Simulation summary

crystal; symmetry; case; theory; remark; result; observed
indium monoarsenide; P6₃/mmc; -; rSCAN; -; calculated band gap 0.00 eV; InAs (F-43m): band gap 0.36 eV
In₃P₂Sb; I-4m2; under 3 GPa; B3LYP; -; calculated smallest direct gap 1.094 eV; -
AlBr₆Cs₂Na; Fm-3m; -; LDA; -; volume 29.8 Å³ per atom; -
SrAu2Sn2; I4/mmm; on the lattice of SrAu2Al2; r²SCAN; -; "mean distance to the nearest neighbour 2.762 Å; mean distance from the Sn site to its 4 nearest neighbours 2.676 Å"; -
BaFGaSi; P4/nmm; in the unit cell of BaAlSiF; HSE; doubtful: a control may not isolate what it is meant to, or may not be quite as described; lowest optical phonon at the zone centre (negative if imaginary) -106.3 cm⁻¹; -
Mn₃V₂; I4/mmm; in the unit cell of V₂Ru₃; AM05; doubtful; "density of states within about 0.2 eV of the Fermi level 0.932 states/eV per atom; spin polarisation near the Fermi level 28.13 %; largest spin moment on one atom 1.570 μB"; -
BaCdLi₂Sb₂; C2/m; -; HSEsol+SOC; doubtful: this method may have relaxed the cell to another structure than the given one; volume 25.5 Å³ per atom; -
vanadium(II) oxide; R-3m; -; PBEsol+DMFT; -; "largest lasting moment of a d shell in the paramagnet 0.515 μB; largest instantaneous moment of a d shell 1.787 μB; mass enhancement of the quasiparticles 1.870"; -
Cd₄O₈SiSn; P2/m; -; LDA; doubtful: it includes the strain energy of another functional's geometry; energy of mixing from Cd2SnO4 and Cd2SiO4 in the Pbam structure 25.47 meV/atom; -
Ba₂IKO₆; Fm-3m; -; SevenNet-l3i5 (machine-learned potential); -; volume 16.8 Å³ per atom; -
B₂BaBi₂O₇; R32; -; B1WC; -; calculated smallest direct gap 3.865 eV; -
Cd₃Hg₂S₄Se; R3m; (0001) plane strained biaxially by +2%; HISS; -; volume 26.4 Å³ per atom; -
AsBaFMg; P4/nmm; -; HSE; -; calculated band gap 2.20 eV; -
AuCuGaInSe₃Te; P1; -; r²SCAN; -; formation energy -0.43 eV per atom; -
Br₂GeI; C2/m; under 6 GPa; HSE06+D3; -; lowest optical phonon at the zone centre (negative if imaginary) 35.57 cm⁻¹; -
CaBiS2Cl; C2/m; -; r²SCAN; -; "lowest optical phonon at the zone centre (negative if imaginary) 31.90 cm⁻¹; mean electronic relative permittivity 5.314; long-wavelength refractive index (mean over directions) 2.305"; -